Crystal, Symmetry, Case, Functional, Remark, Result, experimental value
AgTlGeBr₆, P312, -, BLYP, -, lowest optical phonon at the zone centre (negative if imaginary) 13.95 cm⁻¹, -
MoS3, Pbcn, -, r2SCAN meta-GGA, doubtful, computed smallest direct gap 1.294 eV, -
CeIrPt intermetallic, Imma, -, DFT (PBEsol), -, density of states within about 0.2 eV of the Fermi level 1.552 states/eV per atom, -
magnesium zinc oxide MgZn₃O₄, P4̄3m, uniaxial strain ε = -4.5% along [001], r2SCAN meta-GGA, -, computed smallest direct gap 1.744 eV, "MgZn3O4 (alloy, P63mc): band gap = 3.83 eV (film, optical absorption)"
barium strontium ruthenium oxide Ba₂SrRuO₆, I4/m, -1% isotropic strain within the (001) plane, DFT (PBEsol), not the ground state; without LO-TO splitting, top optical phonon 736 cm-1, -
Cu₂SiSe₃, Cmc2₁, -, r2SCAN+D4, -, hole mass (harmonic mean over directions) 0.649 m_e, -
Cd3ZnS3Te, Pm, +0.5% biaxial strain in the (010) plane, DFT (PBEsol), -, computed band gap 0.68 eV, -
CsScGeBr6, P312, +1.5% shear strain between [11-20] and [0001], HSE06 hybrid DFT, -, computed smallest direct gap 3.920 eV, -
rubidium copper oxide RbCuO₂, Cmcm, -, HSE06 hybrid DFT, -, computed smallest direct gap 3.384 eV, -
HfIn2N2, Pm, -, r2SCAN+D3(BJ), doubtful: the cell and its end members may not have kept one structure, energy of mixing from In3N2 and Hf3N2 in the R-3m structure -76.85 meV/atom, -
Ca2Pt2Cd, Immm, -, TPSS, -, density of states within about 0.2 eV of the Fermi level 0.411 states/eV per atom, -
SnB₂TiSe₆, R3̄, -, SOGGA, -, bulk modulus 49 GPa, -